[r²SCAN+D3] Lu5In3 (space group P63/mcm): ΔE_f = -0.5 eV/atom
[r²SCAN+D4] AgI (space group F-43m): lattice parameter along the a axis = 6.539 Å [experimental value: a = 6.495 Å (miersite, sphalerite type, 298 K, X-ray diffraction)]
[HSE06] orthorhombic ZnGeN2 (space group Pna21): ΔE_f = -0.3 eV/atom
[PBEsol] Li2MoO3(TeO3) (space group P21/c): cell volume per atom = 12 Å³/atom [experimental value: volume 12.17 Å³/atom (293 K, diffraction)]
[PBE] NdVO4 (space group I41/amd): cell volume per atom = 15 Å³/atom [experimental value: volume 14.39 Å³/atom (diffraction)]
[PET-OMATPES (a learned potential that was trained on r²SCAN), at its own relaxed structure and not DFT's] witherite (BaCO3): ΔE_f = -2.4 eV/atom [experimental value: formation enthalpy -1219 kJ/mol (witherite, 298 K)]
[r²SCANh] vacancy-ordered double perovskite Cs2TeBr6, after r2SCAN+rVV10 structural relaxation: calculated smallest valence-to-conduction band separation at the same k-point = 2.86 eV
[revPBE+D3] NaYTe4O10 (space group No. 133): cell volume per atom = 17 Å³/atom [experimental value: volume 16.82 Å³/atom (298 K, diffraction)]
[optB86b-vdW] tetragonal CsAuCl3 perovskite (space group No. 139): calculated bandgap energy = 0.5 eV
[r2SCAN] CrB (space group No. 63): lattice parameter along the a axis = 2.905 Å, lattice parameter b = 7.815 Å, unit-cell parameter c = 2.912 Å [experimental value: a = 2.967, b = 7.868, c = 2.931 Å (Guinier-Hägg X-ray diffraction, on the paper's own axes)]
[BEEF-vdW] A15 V3Ga (space group Pm-3n): lattice parameter along the a axis = 4.791 Å [experimental value: a = 4.817 Å (A15)]
[HSE06+D3] coulsonite (FeV2O4) (remark: D3 may have made this false): site-resolved spin magnetic moment of Fe = 3.35 Bohr magnetons, site-resolved spin magnetic moment of V = 1.55 Bohr magnetons [experimental value: ordered moment 0.85 μB (spinel, for V)]